Simulation summary

With PET-OMAD-S (machine-learned potential), we obtain for ilmenite-type lithium niobate [R-3] (-2.25% biaxial strain parallel to (0001)) a cell volume per atom of 10.6 Å^3/atom. As measured, unstrained LiNbO3 (R-3) has a volume of 11.26 Å³/atom (diffraction).